{"formula": "Hg4S3Se", "sg": "P3m1, no. 156", "xc": "HSE06", "theoretical E_g^dir [eV]": 0.163}
{"formula": "Fe2Pt2Ni3", "sg": "I4/mmm", "xc": "r2SCAN", "net magnetization [μ_B/atom]": 1.27}
{"formula": "GeBiInTe4", "case": "2D sheet", "xc": "PBE", "remark": "doubtful", "electron work function [eV]": 5.10}
{"formula": "Ta2VMn", "sg": "P2/m, no. 10", "case": "+2% (001) biaxial strain, out-of-plane dimension fixed", "xc": "SCAN", "DOS within ~0.2 eV of E_F [states/eV per atom]": 0.966, "mean Fermi velocity ⟨v_F⟩ [10⁵ m/s]": 3.735}
{"formula": "AuCu3O2", "sg": "R-3m", "xc": "MACE-MPA-0 (machine-learned potential)", "mean atomic volume [A^3/atom]": 14.3}
{"formula": "strontiofluorite (strontium fluoride)", "case": "+1% (110) biaxial strain, out-of-plane dimension fixed", "xc": "PBEsol", "strain energy [meV/atom]": 1.618, "mean in-plane normal stress in the tension-positive convention [GPa]": 1.595}
{"formula": "La2LuAl3O9", "sg": "Cmmm", "xc": "PBE", "m_e* [mₑ]": 0.55}
{"formula": "Y3Ni13B2", "sg": "P6/mmm, no. 191", "case": "+1% (0001) biaxial strain", "xc": "PBEsol", "lattice strain Δd/d_0 of the (0001) planes [%]": -0.700}
{"formula": "LiZnGa2", "sg": "P2/m, no. 10", "xc": "MACE-MPA-0 (machine-learned potential)", "remark": "without LO-TO splitting", "highest Γ-point phonon frequency [1/cm]": 344}
{"formula": "Si2CGe", "sg": "Cm, no. 8", "case": "+2% (010) biaxial strain, out-of-plane dimension fixed", "xc": "PBEsol", "strain energy [meV/atom]": 10.08, "mean in-plane normal stress in the tension-positive convention [GPa]": 5.407}
{"formula": "ZrTaGe2", "sg": "Pmmm, no. 47", "xc": "PET-OMAD-S (machine-learned potential)", "remark": "without LO-TO splitting", "highest Γ-point phonon frequency [1/cm]": 291}
{"formula": "Co2Ni2SiGe", "sg": "Pm", "xc": "PET-OMat-S (machine-learned potential)", "lowest zone-center optical phonon frequency (negative if imaginary) [1/cm]": 106.2}
{"formula": "ZnSiO3 (zinc metasilicate)", "sg": "Cm, no. 8", "case": "-2% (001) biaxial strain", "xc": "PBEsol", "remark": "doubtful", "harmonic average of the effective mass of holes over crystal directions [mₑ]": 1.426}
{"formula": "MnCuTe2", "sg": "P-3m1, no. 164", "xc": "PBEsol", "ΔE_f [eV atom⁻¹]": -0.04}
{"formula": "Ni2CuSn", "sg": "Ama2, no. 40", "xc": "PBE", "DOS within ~0.2 eV of E_F [states/eV per atom]": 0.580}
{"formula": "rock-salt lithium hydride", "case": "-2% (001) biaxial strain", "xc": "PET-OMAD-S (machine-learned potential)", "strain energy [meV/atom]": 1.833, "mean in-plane normal stress in the tension-positive convention [GPa]": -1.994}
{"formula": "WMoTe4", "sg": "P-6m2, no. 187", "case": "+3% (0001) biaxial strain, out-of-plane dimension fixed", "xc": "PBEsol", "theoretical E_g^dir [eV]": 0.710}
{"formula": "Ca2AlTaO6", "sg": "P4/mmm, no. 123", "xc": "PBE", "m_e* [mₑ]": 0.42}
{"formula": "MgZnO2", "sg": "P3m1, no. 156", "case": "-2% (0001) biaxial strain", "xc": "PBE", "lattice constant a [Å]": 3.234, "cell parameter along the c axis [Å]": 5.308, "D_calc [g/cm³]": 4.203, "average nearest-neighbor distance [Å]": 1.980, "shortest center-to-vertex distance in the Mg coordination polyhedron [Å]": 1.966, "longest Mg bond length in the first coordination shell [Å]": 1.992}
{"formula": "In4PAs3", "sg": "Cmm2, no. 35", "case": "+2.4% (100) biaxial strain", "xc": "PBE", "mean atomic volume [A^3/atom]": 29.7}
{"formula": "perovskite barium stannate", "case": "initial structure: P4mm", "xc": "PBEsol", "remark": "doubtful", "mean electronic dielectric constant ε_∞": 5.117, "measured": "electronic permittivity 4.3 (cubic perovskite, single crystal, 300 K, spectroscopic ellipsometry)"}
{"formula": "GeSi5N8", "sg": "Pm, no. 6", "case": "+1.5% (001) biaxial strain", "xc": "revPBE", "theoretical band gap E_g [eV]": 3.80}
{"formula": "NaCuS", "sg": "P4/nmm, no. 129", "xc": "r2SCAN", "theoretical band gap E_g [eV]": 0.84}
{"formula": "RuGe2", "sg": "Cmce, no. 64", "case": "-2% (001) biaxial strain", "xc": "r2SCAN", "DOS within ~0.4 eV of E_F [states/eV per atom]": 0.551, "strain energy [meV/atom]": 5.326, "mean in-plane normal stress in the tension-positive convention [GPa]": -2.147}
{"formula": "Sn3N4 (tin nitride)", "sg": "P31c, no. 159", "xc": "PBEsol", "remark": "without LO-TO splitting", "highest Γ-point phonon frequency [1/cm]": 753}
{"formula": "LiFe6SnGe3", "sg": "R3m, no. 160", "xc": "MS2", "theoretical band gap E_g [eV]": 0.00}
{"formula": "bcc iron", "xc": "CHGNet 0.3.0 (machine-learned potential)", "longitudinal acoustic velocity (polycrystalline average) [km s⁻¹]": 4.226, "aggregate shear-wave velocity V_S [km s⁻¹]": 1.786, "θ_D^el [K]": 266.0, "measured": "longitudinal speed of sound 5950 m/s (polycrystal, electrolytic), transverse speed of sound 3240 m/s, or 3.24 km/s (293 K), Debye temperature 453 K (calorimetric, heat capacity Debye fit)"}
{"formula": "WS2 (tungsten disulfide)", "case": "2D sheet, strained +1% along both in-plane axes", "xc": "WC", "strain energy [meV/atom]": 3.181, "mean in-plane 2D stress (positive = tensile) [N/m]": 1.771}
{"formula": "MoReSe4", "sg": "P-6m2, no. 187", "case": "pressure: 1.5 GPa", "xc": "rev-vdW-DF2", "DOS within ~0.2 eV of E_F [states/eV per atom]": 0.574}
{"formula": "W3Mo5N8", "sg": "P-6m2, no. 187", "case": "-0.75% (0001) biaxial strain", "xc": "MACE-MPA-0 (machine-learned potential)", "strain energy [meV/atom]": 3.312, "mean in-plane normal stress in the tension-positive convention [GPa]": -7.280}
{"formula": "Li2GaAlO4", "sg": "C2/m", "xc": "RPBE", "mean atomic volume [A^3/atom]": 9.1}
{"formula": "In2BAl2N5", "sg": "R3m, no. 160", "xc": "PBE", "ΔE_f [eV atom⁻¹]": -0.37}